Benchmark for BiS2 (C2/m)

Bulk modulus: calculated: r2SCAN+D4 35 GPa; r2SCAN+rVV10 38 GPa | lab: 35.5 GPa (monoclinic high-pressure phase, powder XRD in diamond anvil cell)
Band gap: calculated: LMBJ 1.97 eV; r2SCAN 1.39 eV; DD-RSH-CAM with spin-orbit coupling 1.28 eV; rMS-RPBEl 1.34 eV; G₀W₀@r2SCAN 1.71 eV; LDA 0.90 eV; PBE 1.13 eV; G0W0 with spin-orbit coupling 1.27 eV; GW (G₀W₀@r2SCAN) 1.60 eV; HSE06 1.69 eV; rVV10 0.97 eV; r2SCAN+D4 1.35 eV; an optimally tuned hybrid with spin-orbit coupling 1.21 eV; PBEsol 0.90 eV | lab: 1.1 eV (monoclinic high-pressure phase, powder, UV-Vis-NIR spectroscopy)